Within DFT (r2SCAN), cubic Al3 As4 In1 (space group P-43m) (on the lattice of InGa3As4) (remark: without LO-TO splitting) is found to have a highest zone-center phonon of 368 cm-1.

As measured, Si0.5Ge0.5 (diamond-type random alloy, Fd-3m) has a highest zone-centre phonon of 490 cm⁻¹ (film, 300 K, Raman scattering). 2H-SiGe was studied in DFT-PBE (remark: without LO-TO splitting), where its highest zone-center phonon equals 399 cm-1.

Within DFT-PBEsol, AlB2-type MoB2 (remark: without LO-TO splitting) is found to have a highest zone-center phonon of 870 cm-1.

Within PET-OMat-S+D3(BJ) (machine-learned potential), trigonal Mo1 S3 Te1 W1 (space group P3m1) (+1.5% biaxial strain in the (0001) plane) (remark: without LO-TO splitting) is found to have a highest zone-center phonon of 442 cm-1.